Crystal & Space group & Theory & Result & expt. \\
\hline
Cs$_{2}$LiGaF$_{6}$ & No. 164 & HSE06 & atomic volume 18 Å3/atom & volume = 17.20 Å³/atom (diffraction) \\
Li$_{5}$CuSe$_{3}$ & No. 44 & r²SCANh & heat of formation -1.2 eV per atom & - \\
CrBeB & No. 189 & PBE & net magnetic moment μ 0.0 μB per atom & - \\
BaAl2Te4 & P4/nbm & AFQMC on cohesion (with the RPA's size correction) & AFQMC cohesive energy 3.74 eV per atom; fraction of the cohesive energy due to electron correlation 37 % & - \\
CsFeGeO4 & Cc & r2SCAN & net magnetic moment μ 0.0 μB per atom & - \\
PbLu$_{2}$Te$_{4}$ & No. 12 & r²SCAN+rVV10 & density ρ 7.43 g/cm3; energy relative to the most stable decomposition products 24 meV/atom; crystal binding energy relative to isolated atoms 4.41 eV per atom & - \\
ErPdSn$_{2}$ & No. 63 & PBE & heat of formation -0.7 eV per atom & - \\
Cu6FeO8 & Fm-3m & r2SCAN & heat of formation -0.8 eV per atom & - \\
HfTaV$_{4}$ & No. 216 & PBE & density ρ 9.94 g/cm3; crystal binding energy relative to isolated atoms 6.04 eV per atom; DOS at the Fermi level 2.33 per eV per atom & - \\
LaNiAl2 & Cmcm & r2SCAN & density ρ 5.26 g/cm3; energy relative to the most stable decomposition products -4 meV/atom; crystal binding energy relative to isolated atoms 4.55 eV per atom; DOS at the Fermi level 0.51 per eV per atom & - \\
α-B & No. 166 & AFQMC on the volume (with the RPA's size correction and r²SCAN's curve) & AFQMC bulk modulus 213 GPa; volume from auxiliary-field quantum Monte Carlo 7.22 Å3/atom & volume = 7.32 Å³/atom (diffraction); B (phase not stated): bulk modulus = 178 GPa (isothermal) \\
DyCuS$_{2}$ & No. 166 & rev-vdW-DF2 & heat of formation -1.3 eV per atom & - \\
RbTiF4 & P4/mmm & r²SCAN+rVV10 & atomic volume 17 Å3/atom & - \\
WN2 & Pmmn & r²SCAN+rVV10 & atomic volume 12 Å3/atom & WN2 (R-3m): volume = 13.18 Å³/atom (diffraction) \\
EuMgAs2 & P63/mmc & r2SCAN & maximum atomic magnetic moment μ$_{max}$ 6.71 μB; magnetisation μ$_{0M}$ 0.00 T; absolute spin polarisation at the Fermi level 0.0 %; energy change from FM to the most stable non-FM ordering -12 meV per magnetic atom & - \\
ZnMnO$_{2}$ & No. 122 & LDA & density ρ 5.50 g/cm3; DOS at the Fermi level 0.05 per eV per atom & - \\